Simulation summary

Within PET-OMat-S (machine-learned potential), AlGaZnO4 [No. 160] ([11-20] axis strained uniaxially by -3%) is found to have a V/N of 10.6 Å3/atom.

Experimentally, unstrained BaB2ZrO6 (R3c) has a volume of 13.07 Å³/atom (diffraction). BaB2ZrO6 [R-3] (-2% biaxial strain in the (0001) plane) was studied in GGA-PBEsol, where its V/N equals 12.9 Å3/atom.